LaAlSi (I41md): calculated and measured properties

Plasma energy. In the lab it is 1.49 eV (single crystal, 295 K, infrared reflectivity). Calculations give 1.43 eV with r2SCAN, from the Fermi surface and 1.43 eV with r2SCAN.

Highest zone-center phonon (calculated without LO-TO splitting). Experiment gives 422 cm⁻¹ (body-centered tetragonal, LaPtGe-type, single crystal, 300 K, polarized Raman spectroscopy). Calculations give 417.4 cm⁻¹ with r2SCAN, 425.3 cm⁻¹ with PBEsol, 428.9 cm⁻¹ with PBE+D3, 445.4 cm⁻¹ with PBEsol+D3(BJ), 411.6 cm⁻¹ with PET-OMAD-S (machine-learned potential), 409.9 cm⁻¹ with PBE, 402.7 cm⁻¹ with MACE-MPA-0 (machine-learned potential) and 408.3 cm⁻¹ with PET-OMat-S (machine-learned potential).

Lattice constant c. In the lab it is 14.664 Å (single crystal, 150 K, single-crystal X-ray diffraction) and 14.662 Å (body-centered tetragonal, LaPtGe-type, powder x-ray diffraction). Calculations give 14.65 Å with r2SCAN, 14.6 Å with PBEsol, 14.55 Å with LDA and 14.68 Å with PBE.

Lattice constant a. In the lab it is 4.306 Å (single crystal, 150 K, single-crystal X-ray diffraction) and 4.308 Å (body-centered tetragonal, LaPtGe-type, powder x-ray diffraction). Calculations give 4.27 Å with PBEsol, 4.324 Å with PBE, 4.244 Å with LDA and 4.338 Å with r2SCAN.